| Formula | Space group | Case | lab value | Theory | Remark | Mean atomic volume [Å^3/atom] |
|---|---|---|---|---|---|---|
| ScPtNiGa | P-6m2 | - | - | HISS | - | 16 |
| AuRb2Br3Cl | Amm2 | - | - | HSE | - | 38 |
| MoMg3P4 | Pmn21 | - | - | HSE | - | 24 |
| TaNb2TiC4 | P3m1 | - | - | GGA-PBEsol | - | 12 |
| AgTi3 | P63/mmc | - | AgTi3 (P4/mmm): volume 17.31 Å³/atom (diffraction) | r²SCAN | - | 17 |
| HfZrO4 | Pmn21 | - | - | GGA-PBEsol | - | 10 |
| InB4As2P3 | R3m | - | - | r²SCAN+SOC | - | 15 |
| NbLaBa2O6 | C2/m | ε_[100] = -2%, uniaxial | unstrained NbLaBa2O6 (C2/m): volume 16.10 Å³/atom (diffraction) | r²SCAN | - | 16 |
| RbCl2 | I4/mmm | - | - | HSE | - | 39 |
| GaBiO3 | R-3 | - | - | DFT-LDA | doubtful: it relaxed to a cell whose proportions differ from the given one's by over 8% | 13 |
| Ag2RbFrTe2 | P-3m1 | at p = 4.5 GPa | - | r²SCAN | - | 32 |
| In2CuCa | Cmcm | at p = 2 GPa | In2CuCa (Cmcm) at ambient pressure: volume 22.09 Å³/atom (diffraction) | PET-OMat-S (machine-learned potential) | - | 22 |
| ordered CdS0.4Te0.6 | I-4m2 | - | - | GGA-PBEsol | - | 30 |
| MoNi2Al | P4/mmm | - | - | GGA-PBEsol | - | 12 |
| SnPtMg2 | P63/mmc | - | - | r²SCAN+D3(BJ)-ATM | - | 19 |
| Cu3GeN | Pm-3m | - | - | r²SCAN | - | 12 |
| AuNb7 | P4/mmm | at p = 16 GPa | - | MACE-MPA-0 (machine-learned potential) | - | 17 |
| Zn2Sr3K | P4mm | - | - | r²SCAN | - | 40 |
| Mo7Ir | Pm-3 | - | - | GGA-PBEsol | - | 15 |
| KNa2TlBrCl3 | Pm | +1.5% biaxial strain in the (001) plane | - | CAM-B3LYP | - | 29 |
| Sc4PSe3 | Pm-3m | -1% biaxial strain in the (111) plane | - | HSE03 | - | 20 |
| HgNaCsF6 | P312 | - | - | SOGGA | - | 21 |
| Ca2MgTe3 | Immm | - | - | r²SCAN | - | 30 |
| TaTiLaO6 | P-31c | (0001)-plane biaxial strain: -0.5% | - | r²SCAN | - | 13 |
| Co4CuFeSc2C2 | I4/mmm | - | - | SevenNet-l3i5 (machine-learned potential) | - | 11 |
| RhMnTiGe | F-43m | - | - | optB88-vdW | - | 13 |
| ZnPt2Ba2 | R-3m | - | - | HSE | - | 35 |
| Hf6ZnAg5 | Cmm2 | - | - | HSE | - | 19 |
| Ir3Hf2Sc | P4/mmm | - | - | r²SCAN | - | 17 |
| Sr4Ir4AlCdSi2 | I4mm | - | - | r²SCAN | - | 24 |
| Al5AsSb4 | R3m | - | - | AM05 | - | 28 |
| half-Heusler ZrNiGe | F-43m | +1.5% biaxial strain in the (001) plane | - | SG4 | - | 17 |